Calculated properties

## palladium thiophosphate (space group P-3m1, no. 164), +1.5% [1-100] uniaxial strain
rev-vdW-DF2 results
volume: 22.9 Å³ per atom
experiment: unstrained Pd3P2S8 (P-3m1): volume = 22.54 Å³/atom (diffraction)